First-principles data

Task: estimate the PBE result for Cl2 S4 Sc2 V1 (I4/mmm).
Answer: lattice constant a 7.138 Å, c-axis lattice parameter 10.10 Å, mass density 2.194 g cm⁻³ and average distance from each atom to its closest neighbor 2.397 Å

Task: estimate the PBE result for CdMnAsCl (R3m) (+2% biaxial strain in the (10-10) plane, other dimensions held) (remark: not the ground state).
Answer: electronic density of states near the Fermi level (within about 0.2 eV) 0.368 states/eV per atom, mean magnitude of the group velocity on the Fermi surface 2.786 10⁵ m/s, spin polarization near the Fermi level -38.35 %, largest local magnetic moment (spin contribution) 4.178 μ_B, strain energy E_s 4.715 meV atom⁻¹ and mean in-plane stress σ_∥ (positive = tensile) 1.399 GPa

Task: estimate the r2SCAN result for monoclinic Cu₆Sn₅ (+3% (001) biaxial strain).
Answer: lattice constant a 11.33 Å, b 7.500 Å, c-axis lattice parameter 9.599 Å, mass density 8.040 g cm⁻³, average distance from each atom to its closest neighbor 2.620 Å and minimum first-shell distance around Cu 2.568 Å
In experiments on Cu6Sn5 (C2/c), a = 11.022, b = 7.282, c = 9.827 Å (on the paper's own axes). In experiments on unstrained Cu6Sn5 (phase not stated), the density is 8.27 g/cm³.

Q: What does HSE06 give for Pb6 S5 Se1 (P6̄m2)?
A: The calculated min. direct gap is 1.788 eV.

Q: What does PBEsol give for WCrO6 (P4/mmm) (at 6 GPa)?
A: The atomic volume is 12.5 Å³/atom.

Q: What does PBEsol give for Bi1 P1 Sr3 (Pm3̄m)?
A: The mass density is 4.503 g cm⁻³, the average distance from each atom to its closest neighbor is 3.087 Å, the lattice constant a is 5.702 Å and the average P-site bond length (6 nearest neighbors) is 2.851 Å.

Q: What does PW91 give for an atomically thin sheet of Ge1 Sb2 Se1 Te3 (-2.4% in-plane biaxial strain) (remark: doubtful)?
A: The ionization potential is 4.71 eV.

Q: What does PBEsol give for LuYAl2O6 (I-42m) (remark: without LO-TO splitting)?
A: The highest optical phonon frequency at Γ is 802 cm^-1.

Task: estimate the GFN1-xTB (tight binding) result for ordered Ge₀.₅Si₂.₅N₄ (I4̄) (-0.8% (001) biaxial strain).
Answer: calculated min. direct gap 3.964 eV

Q: What does HSE03 give for Ba1 La1 Li1 O6 Te1 (F4̄3m)?
A: The calculated min. direct gap is 4.659 eV.

Task: estimate the WC result for Heusler VFe₂Si.
Answer: magnetic moment 0.20 μB/atom

Task: estimate the r2SCAN result for PbSnTe2 (P4/mmm) (+0.8% uniaxial strain along [001]).
Answer: average transverse strain -0.037 %

Task: estimate the PET-MAD-S 1.6 (machine-learned potential) result for ordered In₀.₅Ga₀.₅S₀.₇₅Se₀.₂₅ (Pm) (remark: without LO-TO splitting).
Answer: highest optical phonon frequency at Γ 365 cm^-1

Task: estimate the r²SCAN+D3(BJ) result for Mo3 Nb1 S7 Se1 (Pm) (-3% (001) biaxial strain).
Answer: maximum first-shell Mo–neighbour separation r_max 2.511 Å and ε_zz (z normal to the (001) plane) 1.172 %

Task: estimate the PBEsol result for ordered Ca₀.₇₅Sr₀.₂₅ (Pm3̄m).
Answer: G_VRH 6.43 GPa, isotropic Young's modulus in the Voigt–Reuss–Hill (VRH) scheme 17.03 GPa, C11 19.55 GPa, C12 14.35 GPa, C44 11.61 GPa and ν (Hill average) 0.324

Q: What does PET-OMat-S (machine-learned potential) give for tetragonal KNbO₃ (uniaxially strained by +2% along [100])?
A: The strain energy E_s is 4.104 meV atom⁻¹ and the axial stress under uniaxial loading (tensile positive) is 4.983 GPa.

Task: estimate the PET-MAD-S 1.6 (machine-learned potential) result for GaAl2As3 (I-4m2) (-1% uniaxial strain along [001]).
Answer: strain energy E_s 0.498 meV atom⁻¹ and axial stress under uniaxial loading (tensile positive) -0.695 GPa

Q: What does r2SCAN give for F4 Li2 Mn1 (P4₃22)?
A: The calculated lowest unoccupied minus highest occupied band energy on the Brillouin-zone sampling grid (can exceed the band gap, 0 if smaller than 0.1 eV) is 3.90 eV.

Task: estimate the PBEsol result for Bi1 K1 O6 Ru2 (Imm2) (-4.5% uniaxial deformation along [001], cell otherwise fixed) (remark: doubtful).
Answer: strain energy E_s 21.75 meV atom⁻¹ and axial stress under uniaxial loading (tensile positive) -13.18 GPa

Task: estimate the SevenNet-0 (machine-learned potential) result for Hf1 S8 Ti2 V1 (P2/m).
Answer: E_form -1.12 eV/atom

Q: What does PBEsol give for Nb4ZnPbC2 (P-6m2)?
A: The electronic density of states near the Fermi level (within about 0.2 eV) is 0.494 states/eV per atom.

Q: What does PET-OMat-S (machine-learned potential) give for HfSi5N8 (I-4) (remark: doubtful: the cell is unstable against strain in DFT)?
A: The incompressibility is 220 GPa.

Task: estimate the PBEsol result for delafossite CuYO₂ (R3̄m) (+2.25% [0001]/[11̄00] shear strain).
Answer: average distance from each atom to its closest neighbor 1.922 Å, minimum first-shell distance around Y 2.268 Å and maximum first-shell Y–neighbour separation r_max 2.268 Å

Q: What does r2SCAN give for As1 In3 Sb2 (I4̄m2)?
A: The atomic volume is 32.9 Å³/atom.

Q: What does HSE06 give for O4 Sn1 Ti1 (Cmmm)?
A: The calculated min. direct gap is 3.240 eV.

Q: What does RPBE give for Al1 Mn1 (Pm3̄m) (remark: not the ground state)?
A: The atomic volume is 13.9 Å³/atom.

Task: estimate the PBE result for C2 Hg1 Ti2 (P4mm) (uniaxially strained by -1.5% along [110]).
Answer: atomic volume 17.0 Å³/atom

Task: estimate the PBEsol result for AlBN2 (P3m1).
Answer: lattice constant a 2.851 Å, c-axis lattice parameter 4.669 Å, mass density 3.324 g cm⁻³, average distance from each atom to its closest neighbor 1.641 Å, minimum first-shell distance around Al 1.802 Å and maximum first-shell Al–neighbour separation r_max 1.891 Å

Task: estimate the PET-MAD-S 1.6 (machine-learned potential) result for InBSb2 (R3m) (remark: without LO-TO splitting).
Answer: highest optical phonon frequency at Γ 541 cm^-1

Task: estimate the PBE result for N4 Si1 Zr2 (Cc).
Answer: directional harmonic mean hole mass ⟨1/m_h*⟩⁻¹ 2.829 mₑ

Task: estimate the BLYP result for Al1 Ga1 In1 O6 Sc1 (Cm) (+2.4% (001) biaxial strain).
Answer: calculated min. direct gap 2.037 eV

Q: What does r2SCAN give for Cu1 Zr3 (Pm3̄m)?
A: The E_form is 0.07 eV/atom.